DFT results

| formula | symmetry | theory | a-axis lattice constant [Å] | cell length b [Å] | lattice constant c [Å] | β [°] | experiment |
|---|---|---|---|---|---|---|---|
| theta-Fe4Al13 | C2/m | revTPSS | 15.317 | 7.953 | 12.320 | 107.67 | a = 15.495, b = 8.084, c = 12.491 Å (monoclinic, powder XRD, on the paper's own axes) |